Calculated properties

formula & space group & case & experimental value & method & volume [Å³/atom] \\
\hline
ordered SnS0.75Se1.25 & Cm, No. 8 & under biaxial strain of -4.5% in the (010) plane & - & PET-OMAD-S+D3(BJ) (machine-learned potential) & 21.4 \\
cubic perovskite calcium zirconate & - & - & volume 12.99 Å³/atom (diffraction) & LDA & 13.3 \\
rhombohedral germanium telluride & - & at p = 2 GPa & GeTe (Fm-3m) at ambient pressure: volume 27.27 Å³/atom (diffraction) & r2SCAN & 26.2 \\
BaAl2 & P4/nmm, No. 129 & - & - & PET-OMAD-S (machine-learned potential) & 28.0 \\
TiNb3O8 & Immm, No. 71 & - & - & r2SCAN & 11.5 \\
PbMgSeTe & P3m1, No. 156 & at p = 3 GPa & - & LDA & 30.8 \\
ZrSi (zirconium monosilicide) & Pm-3m, No. 221 & - & ZrSi (Cmcm): volume 17.49 Å³/atom (diffraction) & PW91 & 18.2 \\
Li3PO4 (lithium phosphate) & I4/mmm, No. 139 & - & Li3PO4 (Pnma): volume 9.85 Å³/atom (diffraction) & PBE & 8.0 \\
GeSi2O6 & C2, No. 5 & - & - & SevenNet-l3i5 (machine-learned potential) & 13.7 \\
KLi2AuO2 & I4mm, No. 107 & - & - & PBE & 14.9 \\
NaBi2 & Fd-3m, No. 227 & - & - & r2SCAN & 34.2 \\
hcp Ir & P63/mmc & - & Ir (Fm-3m): volume 14.15 Å³/atom (diffraction) & GFN1-xTB (tight binding) & 15.4 \\
ZrN (zirconium nitride) & P6_3/mmc, No. 194 & under biaxial strain of -3% in the (0001) plane & unstrained ZrN (Fm-3m): volume 11.99 Å³/atom (diffraction) & PBEsol & 11.3 \\
MgSiO3 (magnesium metasilicate) & C2/m, No. 12 & under biaxial strain of -1% in the (001) plane & unstrained MgSiO3 (Pbca): volume 10.40 Å³/atom (diffraction) & rigid-ion Morse (force field) & 9.4 \\
orthorhombic calcium titanate & - & under biaxial strain of -1% in the (001) plane & unstrained CaTiO3 (Pnma): volume 11.18 Å³/atom (298 K, diffraction) & PBEsol & 10.9 \\
Na6CS & P-6m2, No. 187 & - & - & PET-MAD-S 1.6 (machine-learned potential) & 21.0 \\
CaCuSe2 & P4/mmm, No. 123 & - & - & WC & 22.1 \\
YCl & F-43m & - & - & r2SCAN+D3(BJ) & 29.5 \\
Fe2NO5 & I41/amd & - & - & PBEsol & 9.9 \\
α-cesium monoantimonide & - & - & volume 46.16 Å³/atom (diffraction) & PET-OMat-S (machine-learned potential) & 49.9 \\
BaSrRu2O6 & Imm2 & +1.6% biaxial strain in the (001) plane & - & PBE & 13.2 \\
ZrI4 (zirconium tetraiodide) & P2/c, No. 13 & - & - & r2SCAN+D3(BJ) & 41.4 \\
AgSe & F-43m, No. 216 & - & - & r2SCAN & 25.7 \\
α-cristobalite silica & - & under biaxial strain of -0.75% in the (001) plane & unstrained SiO2 (P41212): volume 14.36 Å³/atom (301 K, diffraction) & rigid-ion Morse (force field) & 13.1 \\